Computed values

Formula & Symmetry & System & lab value & Method & Remark & Result \\
\hline
GaNaGeS$_4$ & I$\bar{4}$, No. 82 & - & - & PBEsol & - & electron effective mass 0.42 m₀ \\
PbMg$_2$O$_4$ & Fd$\bar{3}$m, No. 227 & - & - & v2-sregTM & - & directionally averaged hole effective mass (harmonic mean) 0.500 m₀ \\
Sr$_3$SSe$_2$ & Immm, No. 71 & - & - & PBEsol & - & volume per atom 28.7 Å^3/atom \\
GaLaOSeS & P2$_1$/m, No. 11 & - & - & PBEsol & doubtful & directionally averaged hole effective mass (harmonic mean) 0.537 m₀ \\
InNi$_2$Sb & P$\bar{6}$m2, No. 187 & - & - & r²SCAN & - & enthalpy of formation -0.20 eV per atom \\
Ga$_2$Cu$_4$Pt$_5$Ni & C2/m, No. 12 & - & - & PBEsol & - & DOS near E$_F$ (about ±0.4 eV) 0.457 states/eV per atom \\
half-Heusler RuZrTe & - & +1.6% uniaxial strain along [111] & - & PET-OMat-S (machine-learned potential) & - & lowest optical-branch frequency at the BZ center (negative for an imaginary mode) 168.6 cm⁻¹ \\
WZrHfC$_2$ & R3m, No. 160 & - & - & SevenNet-0 (machine-learned potential) & - & volume per atom 13.9 Å^3/atom \\
Au$_3$Ba$_2$Si & Pmm2, No. 25 & - & - & BLYP & - & DOS near E$_F$ (about ±0.2 eV) 0.569 states/eV per atom \\
VBaSbO$_6$ & P312, No. 149 & - & - & B3PW91 & - & theoretical E$_g$ 3.36 eV \\
ordered Sc$_{0.5}$In$_{0.5}$N & Pmn2$_1$, No. 31 & - & - & PBEsol & - & static ε$_r$ 12.4 \\
FeLaSr$_2$O$_6$ & Fm$\bar{3}$m, No. 225 & on the lattice of Ba2LaFeO6 & - & r²SCAN & doubtful: two programs disagree under PBEsol & lowest optical-branch frequency at the BZ center (negative for an imaginary mode) -145.1 cm⁻¹ \\
PtS-type PtO & - & - & highest zone-centre phonon = 657 cm⁻¹ (B1g, highest of Raman-active modes only, Raman scattering) & PBEsol & without LO-TO splitting & ω$_{max}$(Γ) 639 cm⁻¹ \\
LaRbSSe & R3m, No. 160 & - & - & HSE06 & - & theoretical E$_g$ 3.21 eV \\
Rh$_3$Zr & Pm$\bar{3}$m, No. 221 & on the lattice of TiRh3 & - & PBEsol & - & lowest optical-branch frequency at the BZ center (negative for an imaginary mode) 189.5 cm⁻¹; electron-phonon coupling strength λ 0.319; 300 K electron mean free path 10.01 nm \\
Pt$_2$MgBaSi & I$\bar{4}$m2, No. 119 & - & - & LDA & - & theoretical E$_g$ 0.00 eV \\
GaIr$_2$Mg & Fm$\bar{3}$m, No. 225 & - & - & PET-OMat-S (machine-learned potential) & without LO-TO splitting & ω$_{max}$(Γ) 335 cm⁻¹ \\
RuNO$_2$F$_6$ & Cmmm, No. 65 & at 6 GPa & - & r2SCANh & - & net magnetization 0.30 Bohr magnetons per atom \\
AlCuNi$_2$ & I4/mmm, No. 139 & - & AlCuNi2 (alloy, Pm-3m): formation enthalpy = -155.6 kJ/mol (high-temperature direct reaction calorimetry) & PET-OMat-S (machine-learned potential) & - & enthalpy of formation -0.40 eV per atom \\
Zn$_4$MgSeTe$_4$ & Imm2, No. 44 & - & - & PBEsol & doubtful & static ε$_r$ 10.7 \\
GaTiSb & P4/nmm, No. 129 & - & - & PBEsol & - & intrinsic resistivity at 300 K 46.9 μΩ·cm \\
In$_3$AlZn$_2$Ti$_6$ & I4mm, No. 107 & - & - & HSE06 & - & volume per atom 17.2 Å^3/atom \\
HfLaNaO$_4$ & P4/nmm, No. 129 & - & - & r2SCAN+D3(BJ) & - & volume per atom 14.7 Å^3/atom \\
ZnNaAsO$_4$ & I$\bar{4}$, No. 82 & - & - & SevenNet-0 (machine-learned potential) & - & lowest optical-branch frequency at the BZ center (negative for an imaginary mode) 125.7 cm⁻¹ \\